At the scalar-relativistic ωB97M-V level, a single gas-phase pair of neutral Nb and Pt atoms (collision treated classically, repulsive wall only, lowest state found, as a function of relative translational energy) (remark: not checked against measurements) shows a diffusion cross-section Q⁽¹⁾ at E = 100 eV of 4.93 Å², a diffusion cross-section Q⁽¹⁾ at E = 300 eV of 3.33 Å², a diffusion cross-section Q⁽¹⁾ at E = 1000 eV of 1.98 Å² and a diffusion cross-section Q⁽¹⁾ at E = 3000 eV of 1.11 Å².

At the DFT-HSE06 level, W_Ga in beta-Ga2O3 (C2/m) (Ga site, CN = 6 (O), d_avg = 2.00 Å, M = 1 μB (q = +2), 2 μB (q = +1)) (remark: such values missed their lab check) shows a structural relaxation energy of the q = +2 state from the atomic positions of the q = +1 state of 1.02 eV, a Huang–Rhys factor in charge state +2, starting from the geometry of charge state +1 of 19, an effective vibrational quantum ħΩ at charge +2 along the generalized coordinate Q between charge states +2 and +1 of 46 meV, a structural relaxation energy of the q = +1 state from the atomic positions of the q = +2 state of 1.01 eV, a Huang–Rhys factor in charge state +1, starting from the geometry of charge state +2 of 20 and an effective vibrational quantum ħΩ at charge +1 along the generalized coordinate Q between charge states +2 and +1 of 45 meV.

At the harmonic transition-state theory on optB88-vdW//rev-vdW-DF2 level, the reaction Si2Cl6* → SiCl2SiCl3* + Cl* on Si-terminated hexagonal MoSi2(10-11) (remark: the same calculation in rev-vdW-DF2 missed its lab check on barriers) shows a 200 °C forward rate constant, log10(k/s⁻¹) of 4.7, a 300 °C forward rate constant, log10(k/s⁻¹) of 6.0, a 400 °C forward rate constant, log10(k/s⁻¹) of 6.9, a log10 of the reverse rate constant in s⁻¹ at 300 °C, per site at unit coverages of -0.7 and a log10 of the reactive uptake coefficient per gas-surface collision at T = 300 °C of -5.0.

At the rev-vdW-DF2 level, the reaction 58 TiAl(s) + Ti(CH3CH(CH3)O)4(g) → 29 TiAl2(s) + 14 TiH2(s) + 12 TiC(s) + 4 TiO(s) (remark: this method missed its lab check, putting depositions too far uphill) shows a reaction energy (electronic) of -39.35 eV, a thermodynamic driving force as ΔG of reaction at 200 °C, each gas at 1 bar of -37.63 eV, a thermodynamic driving force as ΔG of reaction at 300 °C, each gas at 1 bar of -36.77 eV and a thermodynamic driving force as ΔG of reaction at 400 °C, each gas at 1 bar of -35.95 eV.

According to HSE06 on r2SCAN geometries, a Zn atom (neighbours O at 1.94, 1.95 and 2.06 Å; nearest metal Zn at 2.71 Å; 1.71 Å from the defect) at an O vacancy (charge +1; the missing O was bonded to 1 In and 2 Zn; nearest metals Zn at 1.6 Å, Zn at 1.7 Å, Zn at 2.7 Å, In at 3.0 Å and In at 3.1 Å) in amorphous In-Ga-Zn-O (In:Ga:Zn = 1:1:4) (remark: not checked against measurements; a learned potential made the glass; it may ionize in a larger cell; the isotropic part lacks core polarization; this form is never the stable one in HSE06) has a zinc-67 isotropic hyperfine constant of 246 MHz, a smallest-magnitude principal component of the zinc-67 hyperfine interaction of 234 MHz, an intermediate-magnitude principal component of the zinc-67 hyperfine interaction of 239 MHz and a largest-magnitude principal value of the ⁶⁷Zn hyperfine tensor of 265 MHz.

At the rev-vdW-DF2 level, the reaction Ti(NH)I4* + H* → Ti(NH)I3* + HI* on N/Ti-terminated TiN(100) (remark: this method missed its lab check; the barrier may be too low, as DFT didn't follow the whole path) shows an activation barrier with respect to the separately adsorbed reactants of 1.18 eV.

At the rev-vdW-DF2 level, Mo on Te's site beside a vacancy of Te in the same plane in free-standing monolayer 2H-MoTe2 (remark: the same atoms are lower as another defect; such values missed their lab check) shows a (0/+) CTL above the VBM of 0.14 eV, a (0/+) CTL below the CBM of 0.97 eV, a (+1/0) charge transition level relative to the vacuum level of -4.94 eV, a (−/0) CTL above the VBM of 0.79 eV, a (−/0) CTL below the CBM of 0.32 eV and a (0/-1) charge transition level relative to the vacuum level of -4.29 eV.

Experiment gives IrSi (Pnma) a formation enthalpy of -127.6 kJ/mol (powder, high-temperature mixing calorimetry). According to RPBE//rev-vdW-DF2, MnP-type IrSi (Pnma) (remark: has imaginary modes) has a formation energy of -0.67 eV/atom.

At the transition-state theory on RPBE//r2SCAN+rVV10 level, the reaction H2(g) + CH3* → H* + CH4(g) (exchange with a surface group; the molecule's H atom bonds to the surface group's C atom, and the rest of the molecule stays on the surface) at a surface Ga atom on otherwise clean GaAs(001)-c(4×4)α (a neighbouring As bears H, the dimer is the middle one of its block, 1.28 nm² cell) (remark: not checked against measurements) shows a common logarithm of the barrier-crossing frequency per free site, in s⁻¹, from the gas at 1 Torr and 400 °C of -10.7, a common logarithm of the barrier-crossing frequency per free site, in s⁻¹, from the gas at 1 Torr and 550 °C of -7.9 and a common logarithm of the barrier-crossing frequency per free site, in s⁻¹, from the gas at 1 Torr and 700 °C of -5.9.

At the PBE0-D3(BJ) level, the gas-phase reaction GeCl4(SMe2) → GeCl4 + Me2S (remark: not checked against measurements; a ligand is only loosely held) shows a bond dissociation enthalpy (BDE) at 298 K of 14.6 kJ/mol and a ΔrS(298 K, 1 bar) of 129 J/(mol K).

At the HSE06 (relaxed in HSE06) level, amorphous gallium zinc oxide (5:1 Ga:Zn) with one O replaced by F (at an O site with original Ga–O bond lengths of 1.83, 1.84 and 1.92 Å) (remark: a learned potential made the glass; not checked against measurements; one site in one model) shows an O vacancy filling energy relative to ½F2 (q = 0 empty, q = +1 filled, E_F at the CBM, negative if exothermic) of -2.41 eV and an O vacancy filling energy relative to ½F2 (q = +2 empty, q = +1 filled, E_F at the CBM, negative if exothermic) of -4.98 eV.

At the optB88-vdW//rev-vdW-DF2 level, CH2CHCHC adsorbate on NbSi2(10-12), Si-terminated (remark: the same calculation in rev-vdW-DF2 missed its lab check) shows an energy of formation from CH4(g) and H2(g) of 3.68 eV.

At the DFT-PBEsol level, diffusion of the Ni self-interstitial along the coincidence interface of Si-terminated NiSi2(111) with Ti-terminated TiN(111) (matched at 7:12 surface cells, rotated by 10.9°, TiN strained by -2.8% and -2.8%) (remark: the same calculation in r2SCAN missed its lab check; an idealized interface; a path might leave an antisite behind) shows a migration activation energy E_a,m parallel to [-101] of 1.59 eV, a migration activation energy E_a,m parallel to [1-21] of 1.59 eV, a lowest-direction migration energy relative to bulk of -0.01 eV and a migration barrier in the easiest direction minus the bulk's, plus the segregation energy of -1.72 eV.

At the DFT-PBEsol level, randomly distributed Si vacancies in Ni2Si (Pnma) (c = 6.2/100 per lattice site, or 19% relative to Si sites only) shows a D_calc of 7.62 g cm⁻³ and a volume change relative to the perfect crystal with the same number of lattice sites (uncertainty at least 0.5 percentage points) of -3.7 %.

According to r2SCAN-D4//ωB97X-D3(BJ), the gas-phase dissociative electron attachment e⁻ + SnH2(CF3) → SnH(CF3)⁻ + H (remark: not checked against measurements) has a thermochemical threshold at 0 K of 0.14 eV.

According to r2SCAN+rVV10, one CO2 molecule in BPSG with an atomic ratio B:P:Si = 3:2:14 (modeled as Si28B6P4O75) (lowest-energy site in one cell, centered 2.8 Å from the nearest atom of the pristine glass, shortest O–O contact 2.78 Å) (remark: not checked against measurements; the glass is a bond-switching model) has a gas insertion energy E_ins (w.r.t. the free gas, negative for binding) of -0.46 eV and a ZPE term in the dissolution energy of 0.04 eV.

According to transition-state theory on optB88-vdW//r2SCAN+rVV10, the reaction N-H* + RuO4 → N-RuO3(OH)* on amorphous Si3N4 slab terminated by F (4.3 per nm²) and NH (4.3 per nm²) (1.16 nm² surface unit cell, gas-phase pressure of 10 Pa) (remark: r2SCAN+rVV10 missed its lab check on sticking probabilities; a lower path may exist; its edge-sharing tetrahedra may be unusually reactive; one patch of a glass that a learned potential made; the slab has a lower form; with estimated vibrations) has a common logarithm of the forward reaction rate coefficient (per second, from the adsorbed state) at 250 °C of -6.7.

At the harmonic transition-state theory on rev-vdW-DF2 level, the reaction Ru(dmbd)(CO)3* → Ru(CO)3* + dmbd* on Ru(0001) precovered with 1.3 dmbd per nm² (1.59 nm² cell, dmbd: 2,3-dimethylbutadiene) (remark: this method missed its lab check on clean surfaces' barriers; a ligand is bound by another atom than usual; a lower path may have been missed; only an estimate, as no saddle converged; may be too fast, as any rise to the separated fragments isn't counted) shows a 200 °C forward rate constant, log10(k/s⁻¹) of 0.3, a 300 °C forward rate constant, log10(k/s⁻¹) of 2.9 and a 400 °C forward rate constant, log10(k/s⁻¹) of 4.7.

According to rev-vdW-DF2//r2SCAN+rVV10, the reaction O-H* + Zr(NMe2)4 → O-Zr(NMe2)3* + HNMe2 (Zr(NMe2)4 = tetrakis(dimethylamido)zirconium) at a full inhibitor layer of (dimethylamino)trimethylsilane (bound by SiMe3(NMe2) + H* → SiC3H9* + C2H7N; 2.8 per nm²) on amorphous SiO2 with 4.1 OH per nm² (1.45 nm² cell) (remark: not checked against measurements; one patch of a glass that a learned potential made; the slab has a lower form) has an apparent activation energy relative to the separated reactants of 0.99 eV, an activation energy E_a referenced to the adsorbed state of 1.60 eV, an energy of the adsorbed products relative to the separated reactants of 0.37 eV and a reaction energy between isolated reactants and isolated products of 0.46 eV.

According to RPBE//rev-vdW-DF2, the fragmentation Ta(HF)(NH)F4(a) → Ta(NH)F4(a) + HF(a) on (10-11)-oriented ε-TaN with nitrogen termination (remark: a bond is so stretched that an adsorbate may be little more than its pieces; freeing the products takes more than this barrier; no saddle was found on the path; a reactant or product has no intact minimum; the top lies below the separated reactants or products) has a proposed-path barrier height above the adsorbed initial state of -0.13 eV.

According to HSE06 on r2SCAN geometries, a Zn atom (neighbours O at 2.01, 2.01, 2.05 and 2.12 Å; nearest metal Ga at 2.68 Å; 2.0 Å from the defect) at an O vacancy (charge +1; the missing O was bonded to 2 Ga and 1 Zn; nearest metals Ga at 1.8 Å, Zn at 2.0 Å, Ga at 2.6 Å, Ga at 3.0 Å and Zn at 3.5 Å) in a-InGaZnO4 model prepared by cooling at 3 K/ps (remark: not checked against measurements; a learned potential made the glass; the isotropic part lacks core polarization; this form is never the stable one in HSE06) has a zinc-67 isotropic hyperfine constant of 40.1 MHz, a smallest-magnitude principal component of the zinc-67 hyperfine interaction of 36.9 MHz, an intermediate-magnitude principal component of the zinc-67 hyperfine interaction of 37.5 MHz and a largest-magnitude principal value of the ⁶⁷Zn hyperfine tensor of 45.8 MHz.

At the ωB97M-V/SMD//B3LYP-D4 level, NH2OH-induced Ge-O bond rupture in the Ge(OH)3-OGe(OH)3 cluster model of GeO2 in aqueous media with the reagent's O as the donor atom (explicit solvation by 3 further H2O, 1 mol dm⁻³ etchant, by an associative mechanism) (remark: this method missed its lab check) shows a largest free energy barrier at 25 °C measured from the reactants or any preceding minimum of 52.6 kJ/mol, a log10 of the pseudo-first-order Eyring rate constant per bond in s⁻¹ at 25 °C and 1 mol/L etchant of 3.6 and a common logarithm of the per-bond second-order rate constant k_2 in L mol⁻¹ s⁻¹ (Eyring theory, 25 °C, infinite dilution) of 3.6.

According to DLPNO-CCSD(T)/CBS//B3LYP-D4 plus ωB97M-V/SMD solvation, the reaction SiHF2-SiH3 + OH⁻ (Si-Si cleavage, aqueous, Si cluster model) (explicit solvation by 3 further H2O, 1 mol dm⁻³ etchant, by an associative mechanism) (remark: this method missed its lab check; no saddle was found, so a constrained structure stands in for it) has a ΔG_TS1 referenced to the separate reactants (Si–O bond making and H transfer, T = 25 °C) of 36.7 kJ/mol.

At the LAK on r2SCAN geometries level, an O atom (bonded to 4 In; 2.99 Å from the defect) at an O vacancy holding one H (charge -1; as H on metal; the missing O was bonded to 3 In; nearest metals In at 2.1 Å, In at 2.2 Å, In at 2.4 Å, Ga at 2.9 Å and In at 3.5 Å) in amorphous In-Ga-Zn-O (In:Ga:Zn = 10:1:1) (remark: such values missed their lab check; a learned potential made the glass; it may ionize in a larger cell; metals trap two of the electrons, and in HSE06 such forms are almost never as stable as charge +1; includes a lasting rearrangement of the glass) shows a ¹⁷O QCC (C_Q) of 1.12 MHz.